Simulation summary

We ran DFT-PBEsol on CsScS2 (R3m, rhombohedral) and found that its mean clamped-ion dielectric constant is 6.118, its orientationally averaged refractive index in the long-wavelength limit is 2.474 and its Δn (n_e − n_o) is -0.209.
We ran DFT-PBEsol on Pb6S5 (C2/m, monoclinic) (+2% biaxial strain in the (001) plane, other dimensions held) (remark: without LO-TO splitting) and found that its maximum zone-center phonon frequency (no LO-TO splitting) is 218 cm^-1.
We ran SevenNet-0 (machine-learned potential) on Au2CuSn (R3m) (-1.5% biaxial strain in the (10-10) plane, other dimensions held) and found that its E(ε) − E(0) is 5.234 meV/atom and its average in-plane stress (tensile positive) is -2.957 GPa.
We ran DFT-r2SCAN on MgHgS2 (I-42d) and found that its hole effective mass m_h* harmonically averaged over directions is 0.571 m₀.
When wolframite-type MgWO4 (+1.12% shear strain between [100] and [010]) is calculated with DFT-PBEsol, the E(ε) − E(0) is 0.189 meV/atom and the shear stress τ is 0.497 GPa.
We ran HISS on alpha-TeO2 (-1% biaxial strain in the (110) plane) and found that its computed smallest direct gap is 4.800 eV. Experiment gives unstrained TeO2 (alpha-TeO2 (paratellurite), P41212) a smallest direct gap of 3.79 eV (powder, diffuse reflectance spectroscopy).
When Cs2LiAuF6 (I4/mmm, tetragonal) (+4.5% shear strain between [110] and [001]) is calculated with DFT-r2SCAN, the E(ε) − E(0) is 1.931 meV/atom and the shear stress τ is 0.789 GPa.
We ran DFT-HSE06 on RbNa2Bi (Fm-3m, cubic) and found that its computed smallest direct gap is 0.402 eV.
We ran HSE06+D3 on InSiS3 (P-31m, trigonal) (+0.5% biaxial strain in the (0001) plane) and found that its volume is 22 Å³ per atom.
We ran r2SCAN+D3(BJ) on Zr2PdGa (P4/mmm, tetragonal) and found that its volume is 18 Å³ per atom.
We ran PET-MAD-S 1.6 (machine-learned potential) on Na2BeGeSe2S2 (C2, monoclinic) and found that its formation energy is -1.0 eV atom⁻¹.
When PtPdIn (C2/m) is calculated with DFT-r2SCAN, the computed band gap is 0.0 eV.
When Ru4NiRh3P4 (P-43m, cubic) is calculated with DFT-PBEsol (remark: doubtful), the average DOS within approximately ±0.4 eV of the Fermi level is 0.737 states/eV per atom.
We ran DFT-r2SCAN on MgCa2F6 (P-31m, trigonal) (+3% uniaxial strain along [0001]) and found that its softest optical mode frequency at q = 0 (negative if unstable) is -64.95 cm^-1, its mean clamped-ion dielectric constant is 2.065, its orientationally averaged refractive index in the long-wavelength limit is 1.437 and its Δn (n_e − n_o) is -0.036.
When CNH6F (R3m, rhombohedral) (+1% biaxial strain in the (0001) plane) is calculated with HSE06+D3, the cell parameter a is 4.412 Å, the density is 1.145 g/cc, the mean NN distance is 1.127 Å, the smallest first-neighbour distance of fluorine is 1.606 Å, the longest F bond length in the first coordination shell is 1.606 Å and the relative change in the (0001) interplanar spacing is -1.194 %.
We ran PET-OMat-S (machine-learned potential) on GaAl3N2As2 (P3m1, trigonal) (on the lattice of GaAl3N2P2) (remark: without LO-TO splitting) and found that its maximum zone-center phonon frequency (no LO-TO splitting) is 704 cm^-1.